Computed values

TASK gives Cd1 Se3 Te1 Zn3 in R3m, #160 a calculated band gap Eg of 2.2 eV. r2SCAN predicts that Al1 Au2 Pd2 in I4/mmm, #139 has a calculated band gap Eg of 0.0 eV. PBEsol predicts that In1 Zn1 Zr4 in C2/m, #12 has a calculated band gap Eg of 0.0 eV. In the lab, bulk Cu1 Ge2 Hf1 (P4/nmm) shows a band gap of 0 eV (a metal, no gap). vdW-DF-cx gives the Cu1 Ge2 Hf1 (100) surface in P4/nmm, #129 (3.8 Å thick film) a calculated band gap Eg of 0.0 eV. r2SCAN gives Hg1 Mg4 Se1 Te4 in Imm2, #44 a calculated band gap Eg of 1.8 eV. HSE06 predicts that the Cd3 Mg1 S3 Se1 (010) surface in Cm, #8 (10.3 Å thick film) has a calculated band gap Eg of 2.8 eV. HSE06 predicts that Cr1 Mg1 O3 in R-3, #148 (remark: doubtful) has a calculated band gap Eg of 0.2 eV. r2SCAN gives the (110) surface of YPtGa4 in Cmcm (8.1 Å film) a calculated band gap Eg of 0.0 eV. HISS+SOC predicts that the As4 Ga4 In1 N1 (010) surface in Cm, #8 (7.8 Å thick film) has a calculated band gap Eg of 2.1 eV. HSE06 gives RuCu6Ni2 in Immm a calculated band gap Eg of 0.0 eV. r2SCAN gives the Fe1 Ga3 Sc4 (110) surface in P4/mmm, #123 (11.3 Å thick film) a calculated band gap Eg of 0.0 eV. HSE06 predicts that the (100) surface of FrGaS2 in C2/c (10.3 Å film) has a calculated band gap Eg of 3.4 eV. AM05 predicts that the Hf1 P2 Sb2 Zr3 (11-20) surface in P3m1, #156 (9.5 Å thick film) has a calculated band gap Eg of 0.0 eV. HSE06 predicts that the (11-20) surface of CaRhSb2 in R3m (6.4 Å film) has a calculated band gap Eg of 0.0 eV. rVV10 predicts that an isolated sheet of ordered WSe₀.₅Te₁.₅ in Pm, #6 (1L nanosheet) has a calculated band gap Eg of 0.0 eV. PBEsol predicts that the B2 Fe1 Mn1 (010) surface in Amm2, #38 (8.7 Å thick film) has a calculated band gap Eg of 0.0 eV.